First-principles data

VCuNi (P6̄m2, No. 187), on the lattice of VPtNi | r2SCAN | average nearest-neighbor distance 2.462 Å | average of the 14 shortest interatomic distances from the Cu site 2.705 Å
LaLuNb2O8 (Cm), -2% biaxial strain in the (001) plane | r2SCAN | lowest zone-center optical phonon frequency (negative if imaginary) 73.58 cm-1 | average electronic part of the relative permittivity 4.831 | static refractive index n(0) averaged over directions 2.198
SrAsH (P2₁/m, No. 11), -1.6% biaxial strain in the (010) plane | rVV10+SOC | volume per atom 22 Å^3/atom
In₂AlP₂As (I4̄m2, No. 119), +1.6% biaxial strain in the (001) plane | PET-OMAD-S+D3(BJ) (machine-learned potential) (remark: without LO-TO splitting) | highest phonon wavenumber at q = 0 (without LO–TO splitting) 404 cm-1
GeSiO₃ (R3̄, No. 148) | r2SCAN | density 3.916 g/cm3 | average nearest-neighbor distance 1.810 Å | a-axis lattice constant 4.619 Å | average of the 3 shortest interatomic distances from the Ge site 1.965 Å
K₅RbTe₂F₂ (I4/mmm, No. 139) | PBEsol | polycrystalline P-wave velocity 3.566 km s⁻¹ | transverse sound velocity v_t of the polycrystalline aggregate 2.114 km s⁻¹ | θ_D^el 226.5 K
Pt₄S₇Te (R3m, No. 160) | LDA | modulus of rigidity (Hill average) 26.13 GPa | Hill Young's modulus E_H 68.22 GPa | elastic constant C11 91.55 GPa | elastic constant C12 37.72 GPa | elastic constant C13 39.63 GPa
Cs₂Ag₂HfSe₂S₂ (C2, No. 5) | r2SCAN | formation energy from the elements -1.2 eV atom⁻¹
ZrWSe₂Te₂ (P2/m, No. 10) | revTPSS | mean density of states in a window of roughly ±0.2 eV centred on E_F 0.566 states/eV per atom
CuNiGe₄ (R3̄m, No. 166) | HSE06 | calculated band gap E_g 0.0 eV
Ag2SbOF5 (Imm2) | PBEsol (remark: without LO-TO splitting) | highest phonon wavenumber at q = 0 (without LO–TO splitting) 710 cm-1
FeSi-type osmium monosilicide (P2₁3, No. 198) | PBEsol | volume per atom 13 Å^3/atom [lab value: volume = 13.22 Å³/atom (diffraction)]
ZrHf₂S₂Se₄ (P3m1, No. 156) | HSE06+D3(BJ) | calculated smallest valence-to-conduction band gap at the same k-point 1.647 eV | harmonic mean of the directional hole effective masses 0.275 mₑ | modulus of rigidity (Hill average) 32.29 GPa | Hill Young's modulus E_H 77.87 GPa | elastic constant C11 139.5 GPa | elastic constant C12 26.23 GPa
RbBa₂O₆At (R3̄, No. 148) | LAK (remark: doubtful: it includes the strain energy of another functional's geometry) | formation energy from the elements -1.9 eV atom⁻¹
VFe₄AlPb₂ (R3̄m, No. 166) | PBEsol | volume per atom 14 Å^3/atom
Hg2MgSeTe2 (Cm) | PET-OMat-S (machine-learned potential) | modulus of rigidity (Hill average) 13.08 GPa | Hill Young's modulus E_H 34.95 GPa | polycrystalline Poisson's ratio ν (Hill average) 0.336 | polycrystalline P-wave velocity 2.919 km s⁻¹ | transverse sound velocity v_t of the polycrystalline aggregate 1.450 km s⁻¹ | θ_D^el 149.8 K